When PrAsS (space group Pnma) is calculated with r2SCAN (remark: 4f levels left out), the computed band gap is 0.00 eV.
When CoPtCu (space group P4/nmm) is calculated with HSE06, the computed band gap is 0.00 eV.
We ran HSE06 on Ba2SrAs4 (space group Fdd2) and found that its computed band gap is 1.18 eV.
We ran HSE06 on Ba₄OSe₃ (space group Pmm2) and found that its computed band gap is 2.75 eV.
When YbIn₂O(BO₃)₂ (space group C2) is calculated with r2SCAN, the computed band gap is 0.00 eV.
When C₉H₁₁FN₂O₃ (space group P1̄) is calculated with HSE06, the computed band gap is 4.12 eV.
We ran HSE06 on Rb3CuO2 (space group P21/c) and found that its computed band gap is 3.06 eV.
When SnNb2F11 (space group Ibam) is calculated with r2SCAN, the computed band gap is 0.00 eV.
When BaPuBr6 (space group R-3) is calculated with r2SCAN+U, the computed band gap is 1.22 eV.
We ran HSE06 on Ni2In-type Rb2S (space group P63/mmc) and found that its computed band gap is 3.12 eV.
When Ca₂Rh₃IrGe₄ (space group P4̄m2) is calculated with HSE06, the computed band gap is 0.00 eV.
When C₁₃H₁₁NO (space group P1̄) is calculated with HSE06, the computed band gap is 4.08 eV.
When Fr₂AgCl₇ (space group I4/mmm) is calculated with HSE06, the computed band gap is 1.72 eV.
We ran HSE06 on NaLa₂BiO₆ (space group P2₁/c) and found that its computed band gap is 3.95 eV.
We ran HSE06 on FrAgPuSe₃ (space group Cmcm) and found that its computed band gap is 0.96 eV.
We ran HSE06 on huntite-type GAB and found that its computed band gap is 7.22 eV. In the lab, it shows an optical gap of 7.08 eV (UV transmission cut-off edge).
We ran HSE06 on In₃UCl₇ (space group Cm) and found that its computed band gap is 2.09 eV.
When PbBiO₂I (lead bismuth oxyiodide) (space group I4mm) is calculated with HSE06, the computed band gap is 2.63 eV. Measurements on PbBiO2I (alloy, I4/mmm) find a band gap of 2.39 eV (optical absorption edge).
We ran HSE06 on Ag2PtCl2F4 (space group C2/m) and found that its computed band gap is 2.51 eV.
We ran HSE06 on Na₃Zn₂RhO₆ (space group C2/m) and found that its computed band gap is 0.94 eV.
We ran HSE06 on MgCrF5 (space group C2/c) and found that its computed band gap is 4.84 eV.
When RaMn₂O₃ (space group Immm) is calculated with HSE06, the computed band gap is 2.52 eV.
We ran HSE06 on Sc4BBr3Cl2 (space group C2/m) and found that its computed band gap is 0.00 eV.
When Na₃NiPd₂O₆ (space group C2/m) is calculated with r2SCAN+U, the computed band gap is 0.08 eV.